First-principles data

| Formula | Symmetry | System | Functional | Remark | Result | experimental value |
|---|---|---|---|---|---|---|
| zinc scandium gallium oxide (Zn2ScGa3O8) | R-3m | - | MACE-MPA-0+D3(BJ) (machine-learned potential) | - | formation energy -2.25 eV/atom | - |
| AlBAs2 | R3m | (11-20) surface, 5.5 Å film | DFT (PBEsol) | - | average distance from each atom to its closest neighbor 2.087 angstrom; film thickness (nucleus to nucleus) 4.522 angstrom; minimum interatomic distance 1.786 angstrom | - |
| copper indium selenide | Pmn2_1 | (1 0 0) slab, 4.1 Å slab | DFT (PBE) | - | average distance from each atom to its closest neighbor 2.412 angstrom; film thickness (nucleus to nucleus) 2.614 angstrom; minimum interatomic distance 2.360 angstrom | - |
| calcium dichloride | Fm-3m | - | r2SCAN meta-GGA | doubtful: it includes the strain energy of another functional's geometry | formation energy -2.67 eV/atom | CaCl2 (Pnnm): formation enthalpy = -794.6 kJ/mol (298.15 K) |
| lithium copper bromide (LiCuBr2) | Pmn2_1 | - | HSEsol | - | calculated E_g^dir 3.073 eV | - |
| α′-CoFe | - | point defect Pd(Co), 25% Pd doping | revPBE | doubtful | DOS within ~0.4 eV of E_F 0.814 states/eV per atom; degree of spin polarisation around E_F -64.33 % | - |
| hafnium tin selenide (HfSn2Se6) | C2/m | two-dimensional crystal, 1L | DFT-LDA | doubtful: it includes the strain energy of another functional's geometry | formation energy -0.58 eV/atom | - |
| InSe | R3m | - | PBE+D3(BJ) | - | average electron effective mass 0.07 m_0 | electron mass = 0.138 m_e (gamma polytype, rhombohedral, in the basal plane, cyclotron mass measurement) |
| bcc Fe | Im-3m | (110) surface, 6.0 Å film | DFT (PBE) | - | DOS within ~0.2 eV of E_F 1.029 states/eV per atom; maximum atom-resolved spin moment 2.666 μB | - |
| Ca2Mg4As3N | Cm | - | DFT (PBE) | - | hole conductivity effective mass (directional harmonic mean) 0.311 m_0; G_Hill 30.38 GPa; VRH-averaged elastic modulus E 75.22 GPa; Γ-point frequency of the computational cell's topmost phonon branch 406.4 cm-1; ΔH_mix relative to CaMg2N2 (P-3m1) and CaMg2As2 (P-3m1) 108.6 meV/atom; Poisson's ratio from the Hill-averaged bulk and shear moduli 0.238 | - |
| Al4TeSeSO | - | two-dimensional crystal | PBEsol+D3(BJ) | doubtful | E_vac − E_VBM 4.62 eV | - |
| zirconium titanium sulfide (ZrTiS4) | P2_1/m | neutral point defect S(i), 24-site supercell | DFT (PBEsol) | - | displacement d_max of the most displaced host atom 0.374 angstrom | - |
| β-trisilicon tetranitride | - | (0001) slab, 7.3 Å slab | DFT (PBE) | - | E_vac − E_VBM 5.76 eV | - |
| calcium pernitride | - | film with its surfaces parallel to the (100) planes, roughly 9 Å in thickness, outermost Ca sites occupied by Mg | DFT (PBE) | - | average distance from each atom to its closest neighbor 1.609 angstrom; thickness t measured between outermost atomic centres 7.436 angstrom; nearest-neighbour separation between a substitutional atom and the host film 2.189 angstrom | - |
| rock-salt zirconium(III) nitride | - | point defect Mo(Zr), substitution level 1/16 | r2SCAN meta-GGA | - | DOS within ~0.4 eV of E_F 0.316 states/eV per atom | - |
| zirconium titanium silicide (ZrTiSi2) | Pm | - | AM05 | doubtful: the average over energy may be far from the value at the Fermi level itself, and can even change the other way | DOS within ~0.4 eV of E_F 0.363 states/eV per atom | - |